{"compound": "GaB", "space_group": "Cccm, No. 66", "method": "r²SCAN", "crystallographic density Dx [g/cm^3]": 4.88, "signed distance to the hull of all other phases (positive above) [meV atom⁻¹]": 71, "cohesive energy [eV/atom]": 4.44, "electronic density of states at the Fermi level N(EF) [per eV per atom]": 0.15}
{"compound": "ordered NiCoSe0.5S3.5", "space_group": "Pm, No. 6", "method": "r²SCAN", "shear modulus μ [GPa]": 66, "modulus of elasticity [GPa]": 162}
{"compound": "Mn3Cu2Se4", "space_group": "Pna2_1, No. 33", "method": "r²SCAN", "ΔEf [eV/atom]": -0.6}
{"compound": "ClO3Sc4Ge4F27", "space_group": "P1, No. 1", "method": "r2SCAN+rVV10", "crystallographic density Dx [g/cm^3]": 3.17, "signed distance to the hull of all other phases (positive above) [meV atom⁻¹]": 117, "cohesive energy [eV/atom]": 4.70}
{"compound": "Fe4MnB2P", "space_group": "I4/mcm, No. 140", "method": "r²SCAN", "magnetization M [μ_B/atom]": 1.4, "experiment": "Fe4MnB2P (alloy, tetragonal Cr5B3 type, I4/mcm): saturation moment per atom 0.9387 μB (5 K, SQUID magnetometry)"}
{"compound": "BiOS", "space_group": "P2_1/m, No. 11", "system": "NM calculation", "method": "r2SCAN+rVV10", "ΔEf [eV/atom]": -1.0}
{"compound": "Ga4Fe3Ge3", "space_group": "Im-3m, No. 229", "method": "r²SCAN", "crystallographic density Dx [g/cm^3]": 7.22, "signed distance to the hull of all other phases (positive above) [meV atom⁻¹]": 218, "cohesive energy [eV/atom]": 3.56, "electronic density of states at the Fermi level N(EF) [per eV per atom]": 0.50}
{"compound": "Ni3MoO6", "space_group": "C2/m", "method": "r2SCAN+U", "V/N [Å^3/atom]": 11}
{"compound": "C3H", "space_group": "R-3m, No. 166", "method": "the RPA on formation and cohesion (on r2SCAN's orbitals)", "RPA formation energy [eV/atom]": -0.07, "cohesive energy in the random-phase approximation [eV/atom]": 5.97}
{"compound": "Zn3Mn2V5", "space_group": "Pmmm, No. 47", "method": "r²SCAN", "ΔEf [eV/atom]": -0.1}
{"compound": "ScSbSe2", "space_group": "P21/m", "method": "r2SCAN+rVV10", "calculated energy band gap [eV]": 0.4}
{"compound": "AlMn3As3", "space_group": "P3m1, No. 156", "method": "r2SCAN+rVV10", "V/N [Å^3/atom]": 21}
{"compound": "Ta2RuO7", "space_group": "Pnma, No. 62", "method": "r2SCAN+rVV10", "ΔEf [eV/atom]": -2.5}
{"compound": "boron oxide (B2O3)", "space_group": "Cc, No. 9", "method": "r²SCAN", "bulk modulus K [GPa]": 190, "experiment": "B2O3 (amorphous): bulk modulus 12.1 GPa (293 K)"}
{"compound": "WSbO5", "space_group": "P1", "method": "r2SCAN+rVV10", "crystallographic density Dx [g/cm^3]": 7.36, "signed distance to the hull of all other phases (positive above) [meV atom⁻¹]": 25, "cohesive energy [eV/atom]": 5.62}
{"compound": "NbFe2N2", "space_group": "P-3, No. 147", "method": "r2SCAN+rVV10", "V/N [Å^3/atom]": 11}
{"compound": "CoPr6Br10", "space_group": "P-1, No. 2", "method": "r2SCAN+rVV10", "ΔEf [eV/atom]": -1.8}
{"compound": "W3RhYO12", "space_group": "R-3, No. 148", "method": "an optimally tuned hybrid (PBE-based, with a spin-orbit correction)", "calculated direct–fundamental bandgap difference (optimally tuned hybrid functional) [eV]": 0.02}
{"compound": "Fe3Si4B", "space_group": "I4/mcm, No. 140", "method": "r²SCAN", "V/N [Å^3/atom]": 11}
{"compound": "MnCr2C", "space_group": "Pnma, No. 62", "method": "r²SCAN", "shear modulus μ [GPa]": 143, "modulus of elasticity [GPa]": 346}
{"compound": "CoRb2O3", "space_group": "Cmce, No. 64", "method": "r²SCAN", "bulk modulus K [GPa]": 37}
{"compound": "PdAc2SiO6", "space_group": "P2_1/c, No. 14", "method": "r²SCAN", "calculated energy band gap [eV]": 2.3}
{"compound": "tungsten oxytetrachloride (WOCl4)", "space_group": "I4, No. 79", "method": "r2SCAN+U+rVV10", "shear modulus μ [GPa]": 11, "modulus of elasticity [GPa]": 27}
{"compound": "RhNbO4", "space_group": "P21", "method": "r²SCAN", "V/N [Å^3/atom]": 11}
{"compound": "Ba4GeC3", "space_group": "C2/m, No. 12", "method": "r²SCAN", "V/N [Å^3/atom]": 31}
{"compound": "Pt2Au2IrO5", "space_group": "P2/m", "method": "r²SCAN", "V/N [Å^3/atom]": 13}
{"compound": "NbTiSe3", "space_group": "P6_322, No. 182", "method": "vdW-DF3-opt2", "magnetization M [μ_B/atom]": 0.0}
{"compound": "sodium aluminate (NaAlO2)", "space_group": "I-42d, No. 122", "method": "r2SCAN+rVV10", "crystallographic density Dx [g/cm^3]": 2.84, "signed distance to the hull of all other phases (positive above) [meV atom⁻¹]": 11, "cohesive energy [eV/atom]": 5.47, "experiment": "NaAlO2 (β, Pna21): density 2.693 g/cm³"}
{"compound": "AlGeSiTe", "space_group": "P-3m1, No. 164", "method": "r2SCAN+rVV10", "V/N [Å^3/atom]": 26}
{"compound": "AlInZn3N4", "space_group": "Pca2_1, No. 29", "method": "r²SCAN", "magnetization M [μ_B/atom]": 0.0}
{"compound": "B2TeS2", "space_group": "P21/m", "method": "r2SCAN+rVV10", "magnetization M [μ_B/atom]": 0.0}
{"compound": "TiMnTe2", "space_group": "Pnnm, No. 58", "method": "r2SCAN+rVV10", "largest atomic magnetic moment [μ_B]": 4.30, "spontaneous magnetization [T]": 0.00, "magnitude of the spin polarisation P at the Fermi energy [%]": 0.00, "energetic preference for ferromagnetism over the lowest-lying alternative ordering [meV per magnetic atom]": -99}